Experimentally, Mo1 S4 W1 (alloy, P63/mmc) has a band gap of 1.4 eV (photoluminescence at ambient conditions). PBE+D3(BJ) predicts that Mo1 S4 W1 (P-6m2, No. 187) has a computed E_gap of 0.82 eV.
GFN1-xTB (tight binding) predicts that a 2D sheet of Nb1 S2 Se2 W1 (-1.5% in-plane biaxial strain) has a computed E_gap of 0.00 eV.
revPBE predicts that I2 P2 Sb1 V1 (P-6m2, No. 187) has a computed E_gap of 0.00 eV.
revPBE predicts that a 2D sheet of GeS (germanium monosulfide) (+2.4% in-plane biaxial strain) has a computed E_gap of 2.07 eV.